Computed values

monoclinic Pt7NiGe3Si5 (Pm), +1.2% biaxial strain in the (001) plane
functional: DFT (PBEsol)
mean atomic volume: 15.2 Å³ per atom

14H-SiC (P3m1)
functional: MACE-MPA-0 (machine-learned potential)
mean atomic volume: 10.6 Å³ per atom
experiment: volume 10.35 Å³/atom (diffraction)

orthorhombic ordered Si0.375Ge0.625 (Pmm2), +0.75% biaxial strain in the (100) plane
functional: Tersoff (force field)
mean atomic volume: 21.8 Å³ per atom

L11 NiCu, -1.5% uniaxial strain along [0001]
functional: MEAM (force field)
mean atomic volume: 11.3 Å³ per atom

trigonal Pb6SeTe5 (P-3m1), +1% uniaxial strain along [11-20]
functional: r2SCAN meta-GGA
mean atomic volume: 34.1 Å³ per atom

trigonal NbTi2ReS8 (niobium titanium rhenium sulfide) (P3m1)
functional: PBE+D3(BJ)
mean atomic volume: 18.1 Å³ per atom

orthorhombic CdZn3S2Te2 (Cmm2), +0.5% uniaxial strain along [001]
functional: PET-OMAD-S (machine-learned potential)
mean atomic volume: 24.8 Å³ per atom

monoclinic Cd3ZnS2Se2 (Pm), +1.5% uniaxial strain along [010]
functional: Stillinger-Weber (force field)
mean atomic volume: 25.1 Å³ per atom

orthorhombic CaCdZn2O4 (calcium cadmium zinc oxide) (Amm2)
functional: DFT (PBEsol)
mean atomic volume: 14.7 Å³ per atom

monoclinic Ag5CuSn2 intermetallic (Pm), +0.5% uniaxial strain along [100]
functional: DFT (PBEsol)
mean atomic volume: 17.5 Å³ per atom

KNbO3 (Pm-3m), -0.8% uniaxial strain along [111]
functional: rev-vdW-DF2
mean atomic volume: 13.0 Å³ per atom
experiment: unstrained KNbO3 (P4mm): volume 12.98 Å³/atom (diffraction)

triclinic NiV2O6
functional: PET-OMat-S (machine-learned potential)
mean atomic volume: 11.4 Å³ per atom
experiment: volume 10.88 Å³/atom (diffraction)

tetragonal BaSrOSe (P4/mmm)
functional: DFT (PBEsol)
mean atomic volume: 26.6 Å³ per atom

wurtzite SiGe (P63mc), +1.6% biaxial strain in the (10-10) plane
functional: DFT (PBE)
mean atomic volume: 22.7 Å³ per atom

rhombohedral Li4NCl (R-3m)
functional: PET-OMat-S (machine-learned potential)
mean atomic volume: 12.7 Å³ per atom

orthorhombic CdSn2ZnO4 (cadmium tin zinc oxide) (Imm2), at 3 GPa
functional: MACE-MPA-0+D3(BJ) (machine-learned potential)
mean atomic volume: 15.3 Å³ per atom